First-principles data

According to r2SCAN+rVV10, Ni2CuSn (space group I4/mmm) (ε_biax = -2% in the (001) plane) has a V/N of 12.6 A^3/atom. As measured, unstrained Ni2CuSn (Fm-3m) has a volume of 13.05 Å³/atom (diffraction).
According to HSE06@PBE, NaCl-type sodium bromide (+2% uniaxial strain parallel to [110]) has a theoretical band gap E_g of 5.21 eV. When unstrained NaBr (Fm-3m) is measured, the band gap is 7.7 eV (single crystal).
According to DFT (PBEsol), zincblende magnesium sulfide has a κ_l,avg (300 K) of 33.36 W m-1 K-1 and an average lattice thermal conductivity of the isotopically pure crystal at room temperature of 34.79 W m-1 K-1.
According to WC, NbPt3 (space group Pm-3m) has a lowest zone-centre optic mode frequency (negative when imaginary) of 104.8 cm⁻¹.
At the DFT (PBEsol) level, Ga2S2Se (space group Cc) shows a V/N of 22.6 A^3/atom.
According to HSE06+D3, AsCl2Br (space group P1) (under 8 GPa) has a theoretical minimum vertical band gap of 2.121 eV.
According to DFT (r2SCAN), Ga2SbBi (space group I-42d) (keeping the In2SbBi lattice) has an average distance from each atom to its closest neighbor of 2.862 Å and a ⟨d⟩ from the Ga site to its 4 NNs of 2.882 Å.
According to DFT-LDA, CsKWO2F4 (space group Cm) (remark: doubtful: it includes the strain energy of another functional's geometry) has an enthalpy of formation of -2.78 eV/atom.